Computed values

Calculations on Al5PAs4(010) in Cm (d_slab = 8.0 Å) with DFT (PBE) yield an ionization potential of 5.44 eV. Calculations on cadmium telluride(110) (d_slab = 4.7 Å) with RPBE+D3 yield an ionization potential of 5.26 eV. In the lab, the (110) surface of CdTe (F-43m) shows an ionisation energy of 5.8 eV ((110) face). Calculations on a thin (11-20)-oriented layer of InGaNAs (around 7 Å in thickness, indices relative to the ordered structure's axes, outermost As exchanged for Sb) with HSEsol yield an ionization potential of 4.79 eV. Calculations on 2H-gallium antimonide(10-10) (d_slab = 3.8 Å) with DFT (r2SCAN) yield an ionization potential of 5.15 eV. In the lab, GaSb (F-43m) shows an ionisation energy of 4.91 eV. With HSE06@PBE, we obtain for calcium orthoplumbate(010) in Pbam (d_slab = 14.9 Å) an ionization potential of 6.17 eV. With hybrid DFT (HSE06), we obtain for RbLaS2(11-20) in R-3m (d_slab = 8.5 Å) an ionization potential of 4.92 eV. With PBE0@PBE, we obtain for the (11-20) surface of PbSnSTe in R3m (4.4 Å film) an ionization potential of 5.43 eV. With DFT (PBEsol), we obtain for scandium-site silicon (SiSc) in a sheet of ScTeCl (+1% in-plane biaxial strain, 8.33% Si doping) (remark: doubtful) an ionization potential of 4.76 eV. With HSE06@PBE, we obtain for the (010) surface of orthorhombic MgSiN2 in Pna21 (6.5 Å film) an ionization potential of 6.33 eV. With DFT-LDA, we obtain for SnGe2S3(11-20) in P3m1 (d_slab = 3.8 Å) an ionization potential of 5.23 eV. With PBE+rVV10L, we obtain for the (010) surface of alpha-SnS in Pnma (6.0 Å film) an ionization potential of 5.18 eV. As measured, SnS (Pnma) has an ionisation energy of 4.71 eV (single crystal, 300 K, XPS). With HSE06@PBE, we obtain for a freestanding sheet of paraguanajuatite (bismuth triselenide) (3-layer slab) an ionization potential of 5.83 eV. Calculations on a sheet of Sb3GaSeS3Te2 with r2SCAN+D3(BJ) (remark: doubtful) yield an ionization potential of 4.98 eV. With DFT (PBEsol), we obtain for a thin (11-20)-oriented layer of ScInN2 (~7 Å thick, outermost Sc replaced by Ga) an ionization potential of 5.74 eV. With PBE+D3(BJ), we obtain for a sheet of MoSSe in Cm (5 layers) (remark: doubtful) an ionization potential of 5.13 eV. With HSE06@PBE, we obtain for the (010) surface of Pb5S4Se in Immm (5.9 Å film) an ionization potential of 4.64 eV. With hybrid DFT (HSE06), we obtain for a freestanding sheet of GeSb2Se4 in R3m (1-layer) (remark: doubtful) an ionization potential of 4.99 eV. Calculations on stannic oxide(0001) in P3221 (d_slab = 6.3 Å) with DFT (PBEsol) yield an ionization potential of 7.77 eV. Measurements on SnO2 (P42/mnm) find an ionisation energy of 8.6 eV. Calculations on a sheet of As2Si3O9 in P63/m (1 layer) with PBE+D3(BJ) yield an ionization potential of 6.80 eV. Calculations on In3PAs2(11-20) in P3m1 (d_slab = 4.3 Å) with HSEsol yield an ionization potential of 5.62 eV. Calculations on the (0001) surface of Al2S3 in R-3c (10.9 Å film) with optB86b-vdW yield an ionization potential of 7.13 eV. With DFT (PBE), we obtain for Sc3AlN4(11-20) in R-3m (d_slab = 6.3 Å) an ionization potential of 3.71 eV. Calculations on zinc-blende ZnS(110) (d_slab = 13.3 Å) with DFT (PBEsol) yield an ionization potential of 6.02 eV. Experiment gives it an ionisation energy of 7.5 eV ((110) face, photoemission). Calculations on rock-salt potassium fluoride(001) (d_slab = 13.5 Å) with DFT (PBEsol) yield an ionization potential of 6.07 eV. Experiment gives KF (Fm-3m) an ionisation energy of 10.44 eV (photoelectric threshold).